DFT results

Task: estimate the PBEsol result for Al2Ga4P5Sb (#8) (-0.8% biaxial strain parallel to (010)).
Answer: a 20.27 Å, lattice parameter b 3.950 Å, c lattice constant 6.754 Å, density 3.969 g/cm³, average nearest-neighbor distance ⟨d_NN⟩ 2.363 Å and shortest center-to-vertex distance in the P coordination polyhedron 2.316 Å

Q: What does PBE+U give for EuCo3Sn2 (P6/mmm)?
A: The a is 9.672 Å and the c lattice constant is 4.053 Å.

Q: What does B3LYP give for Al4PAs3 (Amm2)?
A: The calculated bandgap energy is 2.61 eV.

Q: What does r2SCAN give for Cs2TiBr3I3 (R3m)?
A: The density is 4.299 g/cm³, the average nearest-neighbor distance ⟨d_NN⟩ is 2.926 Å, the a is 8.030 Å, the c lattice constant is 19.38 Å and the Ti-site bond length averaged over the 6 nearest neighbours is 2.648 Å.

Task: estimate the GFN1-xTB (tight binding) result for Al2Ga5SbAs6 (#160) (remark: without LO-TO splitting).
Answer: highest phonon wavenumber at q = 0 (without LO–TO splitting) 381 cm-1

Q: What does LDA give for wurtzite mercuric telluride ((11-20) plane strained biaxially by +2.4%, remaining dimensions unchanged)?
A: The calculated bandgap energy is 0.00 eV.
As measured, unstrained HgTe (F-43m) has a band gap of 0 eV (a semimetal, at an unstated temperature).

Q: What does PBEsol give for Al2Cr3TiC2 (#156)?
A: The E_form is -0.35 eV atom⁻¹.

Task: estimate the PBEsol result for AlGa2PAs2 (#119).
Answer: calculated minimum vertical band gap 1.270 eV

Q: What does SCAN give for TaNbN2 (P-6m2)?
A: The average volume per atom is 10.7 Å³/atom.

Task: estimate the PBEsol result for NbTaK2O6 (#123) ([100]–[001] shear strain: +2.4%) (remark: without LO-TO splitting).
Answer: highest phonon wavenumber at q = 0 (without LO–TO splitting) 819 cm-1

Task: estimate the PBE result for β-gallium(III) nitride (pressurized to 10 GPa) (remark: doubtful: it includes the strain energy of another functional's geometry).
Answer: enthalpy relative to the P63/mmc phase -218.3 meV atom⁻¹

Task: estimate the LDA result for ZrSiO4 (P21) (on the lattice of ZrTiO4).
Answer: m_e* 1.11 m_e